First-principles data

| compound | space group | case | functional | incompressibility [GPa] | experiment |
|---|---|---|---|---|---|
| cubic TiSi3Ge4 | P-43m | - | PBE | 66 | - |
| α-cristobalite SiO2 | P41212 | - | PBE | 15 | bulk modulus = 11.5 GPa (single crystal, X-ray diffraction under pressure) |
| rhombohedral GePb4 | R-3m | - | PBE | 29 | - |
| rhombohedral ZnPtF6 (zinc platinum fluoride) | R-3 | in the NiPtF6 lattice | PET-OMat-S (machine-learned potential) | 42 | - |